Simulation summary

Ge7S2SeTe4 in R3m, #160 by SCAN -> calculated smallest direct gap 0.691 eV
ZnCdAt4 in P2221 by DFT-HSE06 -> calculated smallest direct gap 2.673 eV
Ga2In2Te5Se in Cm by r2SCAN+D4+SOC -> calculated smallest direct gap 0.648 eV
Al2InP3 in Imm2, #44, +1.2% (001) biaxial strain by DFT-HSE06 -> calculated smallest direct gap 2.379 eV
tungsten dinitride (WN2) in Fd-3m, #227, +1.2% (001) biaxial strain by DFT-HSE06 -> calculated smallest direct gap 1.286 eV
Cd2Zn2Se3Te in Pm, +2.25% shear strain between [001] and [010] by DFT-HSE06 -> calculated smallest direct gap 1.625 eV, energy relative to the unstrained cell 0.840 meV/atom, shear stress 0.435 GPa
CdIn2PbO6 in R3 by DFT-PBEsol -> calculated smallest direct gap 0.239 eV
magnesium hexafluorozirconate (MgZrF6) in R-3, #148 by DFT-r2SCAN -> calculated smallest direct gap 7.602 eV
Se4O9 in R-3, -1% biaxial strain in the (0001) plane by DFT (LDA) -> calculated smallest direct gap 1.754 eV
Al4GaInN3P3 in Cm, #8, uniaxial strain ∥ [100]: -1.5% by DFT-HSE06 -> calculated smallest direct gap 1.331 eV, energy relative to the unstrained cell 1.906 meV/atom, uniaxial stress, positive in tension -2.569 GPa
TlI in Fm-3m, on the lattice of TlAt by DFT-HSE06 -> calculated smallest direct gap 2.953 eV; vs lab value: unstrained TlI (Cmcm): band gap = 2.87 eV (single crystal, 2 K, polarised reflectance)
Rb2CsKAg4S4 in C2/m, +2% biaxial strain in the (100) plane, other dimensions held by DFT-r2SCAN -> calculated smallest direct gap 0.769 eV
AsCdK in P4/nmm, #129 by evGW0@r2SCAN -> calculated smallest direct gap 0.906 eV
InLu5O12W in P1, #1 by DFT-r2SCAN -> calculated smallest direct gap 3.161 eV
Br4Cs2InK in P2/m, #10, at 1.5 GPa by DFT-PBEsol -> calculated smallest direct gap 2.867 eV
Mg5ZnO6 in P-3m1, +1.5% biaxial strain in the (0001) plane by DFT (LDA) -> calculated smallest direct gap 3.476 eV
Au3VS2Te2 in Cmm2 by LDA+U -> calculated smallest direct gap 0.735 eV
Cs2YLuS4 in P-3m1, on the lattice of Cs2LaLuS4 by DFT-HSE06 -> calculated smallest direct gap 3.872 eV
ordered In0.25Al0.75Sb in R3m, #160 by DFT (LDA) -> calculated smallest direct gap 0.880 eV
cubic pyrochlore calcium pyrotantalate, at 2.5 GPa by r2SCANh -> calculated smallest direct gap 3.574 eV
AlKSi in P-6m2, #187 by DFT-HSE06 -> calculated smallest direct gap 1.110 eV
As2Fr4Zn in R-3m, #166 by HISS+SOC -> calculated smallest direct gap 1.149 eV
PtS2Se2Sn in P-3m1, #164, -1% (0001) biaxial strain by HSE06+D3(BJ) -> calculated smallest direct gap 1.882 eV, energy relative to the unstrained cell 2.285 meV/atom, mean in-plane stress, positive in tension -1.742 GPa
Al2Br4ClI in P1, #1 by r2SCANh+SOC -> calculated smallest direct gap 4.297 eV
La4Se3O4 in Amm2, -2.4% biaxial strain in the (010) plane, other dimensions held by HISS -> calculated smallest direct gap 2.174 eV; vs lab value: unstrained La4Se3O4 (Amm2): band gap = 1.89 eV (diffuse reflectance)
ordered Ge2.5Si0.5N4 in F-43m, #216, -1.5% (111) biaxial strain by DFT-HSE06 -> calculated smallest direct gap 3.338 eV
AlBiGaSb in Cc, #9, under +3% shear between [001] and [010] by HISS -> calculated smallest direct gap 0.798 eV, energy relative to the unstrained cell 3.094 meV/atom, shear stress 1.104 GPa
CaMgP2Sr in Cmc21, #36 by DFT-HSE06 -> calculated smallest direct gap 2.093 eV
Ba2BrCIN2 in Cm, #8, at 3 GPa by DFT-PBEsol -> calculated smallest direct gap 3.901 eV
barium oxide (BaO) in P63/mmc, #194, at 6 GPa by M08-HX -> calculated smallest direct gap 4.997 eV; vs lab value: BaO (NaCl type, Fm-3m) at ambient pressure: smallest direct gap = 3.98 eV (single crystal, 2 K, direct gap at X point)
Ge2N4Sn in Imma, #74, +1% (010) biaxial strain by DFT-HSE06 -> calculated smallest direct gap 1.974 eV
Br4CsH2Rb in I422, #97 by DFT-HSE06 -> calculated smallest direct gap 5.559 eV